compound, symmetry, system, experimental value, method, remark, result
marcasite-type RuAs2, Pnnm, temperature: 300, "thermal conductivity 16 W/(m K) (polycrystal, 295 K, laser flash)", hybrid DFT (HSE06), -, lattice thermal conductivity in its best direction at 300 K by the Boltzmann equation in HSE06 48.54 W/(m K); mean lattice thermal conductivity with one isotope of each element at 300 K by the Boltzmann equation in HSE06 46.41 W/(m K); share of the heat-carrying phonons' scattering that is by four-phonon collisions at 300 K by the Boltzmann equation in HSE06 4.5 %; free path beyond which half of the heat is carried at 300 K by the Boltzmann equation in HSE06 59.6 nm; lattice thermal conductivity along a at 300 K by the Boltzmann equation in HSE06 38.59 W/(m K); lattice thermal conductivity along b at 300 K by the Boltzmann equation in HSE06 39.72 W/(m K)
MgAl2SiN4, Pmn21, temperature: 300, -, Boltzmann equation in r2SCAN, -, "mean lattice thermal conductivity in r2SCAN at 300 K 103.7 W/(m K); lattice thermal conductivity in its worst direction at 300 K by the Boltzmann equation in r2SCAN 100.79 W/(m K); ratio of the best direction's lattice thermal conductivity to the worst's at 300 K by the Boltzmann equation in r2SCAN 1.07; mean width of the phonons, as a share of their frequency, at 300 K by the Boltzmann equation in r2SCAN 0.30 %; share of the lattice thermal conductivity that is tunnelling between modes at 300 K by the Boltzmann equation in r2SCAN 0.00 %"
ReAlSi, P4/nmm, -, -, DFT (r2SCAN), -, formation energy -0.52 eV per atom
Lu4Zr3O12, P-1, -, -, DFT (r2SCAN), -, magnetic moment 0.00 μB per atom
NdCd6(001) surface, P4/mmm, -, -, DFT (r2SCAN), -, work function 3.39 eV
Ca2YW2O8(AsO4), I41/a, -, -, r2SCAN+rVV10, -, largest acousto-optic figure of merit for longitudinal sound 1.54 10⁻¹⁵ s³/kg; largest Brillouin figure n⁷p²/ρv 70.0 10⁻⁹ m² s/kg; change of the mean refractive index with pressure 4.15 10⁻³ per GPa; largest stress-optic coefficient 2.68 per TPa
AuSn5As4(001) surface, I4/mmm, -, -, DFT (r2SCAN), -, surface energy 0.35 J/m²
HoInO3, P63cm, -, -, r2SCAN+rVV10, -, formation energy -2.94 eV per atom
PmS2, P21/c, -, -, hybrid DFT (HSE06), 4f levels left out, calculated least direct gap 1.75 eV
Ba3IrO6, C2/m, -, -, hybrid DFT (HSE06), -, calculated least direct gap 2.05 eV; calculated band gap with spin-orbit coupling 1.82 eV
Ba2MgMoO6, Fm-3m, wavelength: 193, -, "HSE06 with independent particles, at long wavelengths", -, long-wave refractive index by independent particles on HSE06's bands 2.15; long-wave birefringence by independent particles on HSE06's bands 0.000
CaPbTe2, R-3m, (10-11) surface, -, DFT (r2SCAN), -, surface energy 0.39 J/m²
Ca2GeV2O8, C2/m, -, -, "r2SCAN+U with the gap of HSE06, with independent particles", -, film's extinction coefficient k at 365 nm 0.23; film's refractive index n at 365 nm 2.10
La5RhGa2, Pbam, -, -, isotropic Eliashberg theory in r2SCAN, -, "superconducting temperature by isotropic Eliashberg theory in r2SCAN, with any correction for spin-orbit coupling 5.4 K"
BaSr3Zr4Se12(001) surface, Pm, -, -, DFT (r2SCAN), -, surface energy 0.42 J/m²
Sc2Ti2N3, C2/m, -, -, DFT (r2SCAN), -, calculated band gap 0.00 eV